GGA-PBEsol gives ScNbMo₂Fe₂ (space group Imm2) a density of states N(E) averaged over approximately EF ± 0.2 eV of 1.079 states/eV per atom. r2SCAN+SOC predicts that NbZrN₂ (space group P6̄m2) has a density of states N(E) averaged over approximately EF ± 0.2 eV of 0.374 states/eV per atom. GGA-PBE gives NaAgO (space group F4̄3m) (+2% biaxial strain parallel to (001)) an average volume per atom of 16 Å3/atom. Measurements on unstrained NaAgO (I-4m2) find a volume of 17.37 Å³/atom (diffraction). Stillinger-Weber (force field) gives ordered Cd₀.₅Zn₀.₅Se (space group P4̄m2) an elastic tensor component C44 of 30.72 GPa. PBE+D3(BJ) predicts that Sb₂S₃ (space group R3̄m) (+2.4% biaxial strain in (0001), no Poisson relaxation) has an energy relative to the unstrained structure of 10.40 meV atom⁻¹ and a mean in-plane stress σ∥ (positive = tensile) of 2.832 GPa. PBE+U gives a freestanding sheet of CoCl₂ an electron affinity χ of 4.8 eV. SevenNet-0 (machine-learned potential) predicts that ilmenite NaBiO₃ has a formation energy from the elements of -1.2 eV/atom. GGA-PBE gives ordered Al₀.₇₅In₀.₂₅N (space group P4̄3m) (using the InGa₃N₄ cell parameters) (remark: without LO-TO splitting) a highest optical phonon frequency at Γ of 610 cm-1. GGA-PBE gives ordered CdS₀.₅Se₀.₅ (space group Pm) a formation energy from the elements of -0.6 eV/atom. LDA predicts that SiS2 (space group P42/nmc) has a formation energy from the elements of -0.7 eV/atom. Experimentally, SiS2 (Ibam) has a formation enthalpy of -250.6 kJ/mol (298 K). PBE+D3(BJ) gives TiReS2Se2 (space group Pm) (-1% biaxial strain in the (001) plane) a density of states N(E) averaged over approximately EF ± 0.4 eV of 0.450 states/eV per atom, an energy relative to the unstrained structure of 2.154 meV atom⁻¹ and a mean in-plane stress σ∥ (positive = tensile) of -1.752 GPa. GW (G₀W₀@LDA) predicts that ReO3-type AlF₃ (under uniaxial strain of +1.5% in the [001] direction) has a calculated band gap of 12.4 eV. In the lab, unstrained AlF3 (R-3c) shows a band gap of 11.0 eV (approximate value).